{"compound": "collapsed tetragonal Fe2CaAs2", "system": "biaxial ε_∥ = -0.8%, (110) plane", "method": "DFT-PBEsol", "remark": "without LO-TO splitting", "highest-frequency Γ mode without LO–TO splitting [cm-1]": 341}
{"compound": "Fe3NiSi8", "space_group": "Pmmm", "method": "MACE-MPA-0 (machine-learned potential)", "remark": "without LO-TO splitting", "highest-frequency Γ mode without LO–TO splitting [cm-1]": 327}
{"compound": "ZnNiPt2", "space_group": "#12", "method": "PET-OMat-S (machine-learned potential)", "remark": "without LO-TO splitting", "highest-frequency Γ mode without LO–TO splitting [cm-1]": 234}
{"compound": "rock-salt AgBr", "method": "DFT-r2SCAN", "remark": "without LO-TO splitting", "highest-frequency Γ mode without LO–TO splitting [cm-1]": 83, "measured": "highest zone-centre phonon 85 cm⁻¹ (25 K, far-infrared reflection)"}